Calculations on monoclinic Rb2HfBr4I2 in C2/m with DFT (r2SCAN) yield a volume per atom of 38 A^3/atom.

Calculations on trigonal RbMgInCl6 in P312 with DFT (r2SCAN) yield a volume per atom of 30 A^3/atom.

With PBEsol+D3(BJ), we obtain for orthorhombic ordered Mg0.5Hg0.5Te in Pmn2_1 (at 1 GPa) a volume per atom of 32 A^3/atom.

With DFT-PBEsol, we obtain for cubic Ca6Si2O in Fm-3m a volume per atom of 24 A^3/atom.

Calculations on NaTlSe2 in R-3m with DFT (r2SCAN) yield a volume per atom of 25 A^3/atom.

Calculations on YScO3 in Imma (at 15 GPa) with DFT-PBEsol yield a volume per atom of 11 A^3/atom.

With DFT-PBEsol, we obtain for Heusler HfRh2Al a volume per atom of 15 A^3/atom.

With DFT-PBEsol, we obtain for tetragonal PtAgCuAl in P4_2/mmc a volume per atom of 14 A^3/atom.

Calculations on quaternary Heusler MnCoNiSn in F-43m ((001) in-plane biaxial strain of +0.5%) with DFT-PBEsol yield a volume per atom of 13 A^3/atom.

Calculations on rhombohedral Ti2N in R-3m with PET-OMat-S (machine-learned potential) yield a volume per atom of 13 A^3/atom. Experimentally, Ti2N (I41/amd) has a volume of 12.58 Å³/atom (diffraction).

Calculations on rhombohedral Nb2WAl3 in R-3m with r2SCAN+SOC yield a volume per atom of 16 A^3/atom.

With DFT (r2SCAN), we obtain for K2SnNbO6 in Fm-3m a volume per atom of 13 A^3/atom.

Calculations on hexagonal ZrNi2Hg3 in P6/mmm with HSE03 yield a volume per atom of 18 A^3/atom.

Calculations on cubic KSrIrH6 in F-43m with DFT (r2SCAN) yield a volume per atom of 13 A^3/atom.

With PET-OMat-S (machine-learned potential), we obtain for triclinic Cd2SnPbPSb3 in P1 a volume per atom of 34 A^3/atom.

With hybrid DFT (HSE06), we obtain for monoclinic Al6SbAs5 in Cm a volume per atom of 25 A^3/atom.

With MACE-MPA-0 (machine-learned potential), we obtain for tetragonal MgScZr2 in P4mm a volume per atom of 23 A^3/atom.

With PET-OMAD-S (machine-learned potential), we obtain for Ga2AlBN4 in P-42m (+0.75% biaxial strain in the (001) plane) a volume per atom of 10 A^3/atom.

Calculations on tetragonal SrCu2Te2 in I4/mmm with DFT-PBEsol yield a volume per atom of 23 A^3/atom.

Calculations on tetragonal Ba2CoAgC in P4/mmm (at 1.5 GPa) with HSE12s+SOC (remark: doubtful: the cells may be in different spin or electronic states, so their differences needn't come from the stated change) yield a volume per atom of 24 A^3/atom.

With PET-OMAD-S+D3(BJ) (machine-learned potential), we obtain for monoclinic SnSiGe4N8 in Pm a volume per atom of 12 A^3/atom.

Calculations on tetragonal Rb2CdF2I2 in I4/mmm ((001) in-plane biaxial strain of -0.5%) with SevenNet-0+D3(BJ) (machine-learned potential) yield a volume per atom of 28 A^3/atom.

Calculations on Cs2K2BeAs2 in R-3m with r2SCAN+D3(BJ) yield a volume per atom of 38 A^3/atom.

Calculations on tetragonal NbRhAl2 in P4/mmm with MACE-MPA-0 (machine-learned potential) yield a volume per atom of 15 A^3/atom.